Computed values

Crystal & Symmetry & System & Theory & Remark & Volume per atom [Å³ per atom] & experimental value \\
\hline
monoclinic Li$_2$Se$_2$AsPS$_2$ & Pm, #6 & 3 + 3 superlattice & PBEsol & - & 19 & - \\
monoclinic Sr$_2$Cu$_2$AlGaN$_2$ & P2$_1$/m, #11 & 2 + 2 superlattice & PET-MAD-S 1.6 (machine-learned potential) & - & 17 & - \\
SrAuSi & P-6m2 & - & WC & - & 24 & - \\
monoclinic Ta$_2$MoWN$_2$ (tantalum molybdenum tungsten nitride) & P2$_1$/m, #11 & 2 + 2 superlattice & r2SCAN & - & 12 & - \\
cubic intermetallic La$_2$MgPb & Fm$\bar{3}$m, #225 & - & AM05 & - & 30 & - \\
hexagonal CrP (chromium monophosphide) & P6$_3$/mmc, #194 & - & MACE-MPA-0 (machine-learned potential) & - & 12 & CrP (Pnma): volume 12.47 Å³/atom (diffraction) \\
ScNiAl2 & Cmcm & - & PBEsol & - & 16 & - \\
tetragonal CaCoAuGe$_2$ (calcium cobalt gold germanide) & I$\bar{4}$m2, #119 & - & HSEsol & doubtful & 18 & - \\
W4Co & I4/m & - & EAM (force field) & - & 15 & - \\
orthorhombic PbS$_2$ (lead disulfide) & Pnnm, #58 & - & HSE06 & - & 28 & - \\
TiCl2I2 & Cmmm & - & HSE06+D3 & - & 31 & - \\
cubic GdRh$_3$C (gadolinium rhodium carbide) & Pm$\bar{3}$m, #221 & - & PET-OMat-S (machine-learned potential) & - & 15 & - \\